DFT results

compound; space group; system; method; result; measured
SrPt2; Fd-3m; Ba substituting for Sr, 1 in 8; r2SCAN meta-GGA; "lattice constant a 7.849 Å; average distance from the dopant site to its 16 nearest neighbors 3.318 Å; ΔV_atom/V_atom 0.844 %"; -
A-type yttrium sesquioxide; P-3m1; -; DFT (PBE); cell volume per atom 14 Å^3/atom; Y2O3 (Ia-3): volume = 15.07 Å³/atom (298 K, diffraction)